First-principles data

[GGA-PBE] β-silver iodide (space group P6_3mc), under 2 GPa pressure: volume = 34 Å³ per atom [lab value: AgI (P63mc) at ambient pressure: volume 34.03 Å³/atom (diffraction)]
[PET-OMAD-S (machine-learned potential)] Zn2SSe (space group P3m1): bulk modulus = 70 GPa
[LAK] hexagonal hafnium diboride: density of states within about 0.4 eV of the Fermi level = 0.084 states/eV per atom
[GGA-PBEsol] GaAs (gallium arsenide), (001) biaxial strain, ε = +4.5% (remark: doubtful): strain normal to the (001) plane = -4.240 %
[PBEsol on HSE06 bands + spin-orbit coupling] zinc-blende cadmium sulfide (space group F-43m), (001) biaxial strain, ε = -3.6%: electron mobility at 300 K (mean over directions) = 389.5 cm²/(V s), electron mobility at 300 K (in the strained plane, on average) = 384.8 cm²/(V s), electron mobility at 300 K (normal to the strained plane) = 398.9 cm²/(V s), hole mobility at 300 K (mean over directions) = 42.23 cm²/(V s), hole mobility at 300 K (in the strained plane, on average) = 42.79 cm²/(V s), hole mobility at 300 K (normal to the strained plane) = 41.11 cm²/(V s) [lab value: unstrained CdS (P63mc): hole mobility 0.005 m²/(V s), or 50 cm²/(V s) (300 K, pure); unstrained CdS (sphalerite, F-43m): electron mobility 20 cm²/(V s)]
[GGA-PBE] TaRuCo2 (space group P4/mmm): energy of formation = -0.2 eV per atom
[r2SCAN meta-GGA] NiRu (space group R-3m), with the lattice vectors of NiCu: density of states within about 0.2 eV of the Fermi level = 1.006 states/eV per atom, mean Fermi velocity = 4.520 10⁵ m/s, largest spin moment on one atom = 0.000 μB, Drude plasma energy (mean over directions) = 8.553 eV, Drude plasma energy (in the basal plane) = 9.064 eV, Drude plasma energy (along c) = 7.427 eV
[r2SCAN meta-GGA] rhombohedral germanium telluride, (0001) biaxial strain, ε = -1%: strain normal to the (0001) plane = 1.245 %
[PET-OMat-S (machine-learned potential)] K2S (potassium sulfide) (space group Fm-3m), uniaxial strain ∥ [111]: +1%: volume = 35 Å³ per atom [lab value: unstrained K2S (Fm-3m): volume 33.65 Å³/atom (diffraction)]
[r2SCAN meta-GGA] rutile osmium dioxide: volume = 11 Å³ per atom [lab value: volume 10.75 Å³/atom (diffraction)]
[GGA-PBEsol] ScAlN2 (space group P-4m2), (001) biaxial strain, ε = -1%: transverse speed of sound in a polycrystal = 4.030 km/s, elastic Debye temperature = 586.8 K
[TPSS] Hf2VB6 (space group R-3m) (remark: doubtful: it includes the strain energy of another functional's geometry): energy of formation = -0.9 eV per atom
[DFT-LDA] ScCuSn (space group F-43m): lowest optical phonon at the zone centre (negative if imaginary) = 194.7 cm⁻¹
[GGA-PBEsol] HfWC (space group P3m1): density = 15.04 g/cm³, mean distance to the nearest neighbour = 2.171 Å, lattice constant a = 3.093 Å, lattice constant c = 4.989 Å, mean distance from the Hf site to its 3 nearest neighbours = 2.237 Å
[GGA-PBEsol] Pt4TeS3 (space group I-42m) (remark: doubtful: the cell and its end members may not have kept one structure): energy of mixing from PtS and PtTe in the P42/mmc structure = 85.13 meV/atom
[PET-MAD-S 1.6 (machine-learned potential)] BeZnS2 (space group R3m), uniaxial strain ∥ [0001]: +1%: mean lattice thermal conductivity at 300 K = 27.96 W/(m K), lattice thermal conductivity across the c axis at 300 K = 30.01 W/(m K), lattice thermal conductivity along the c axis at 300 K = 23.88 W/(m K), mean lattice thermal conductivity at 300 K with a single isotope of each element = 30.18 W/(m K)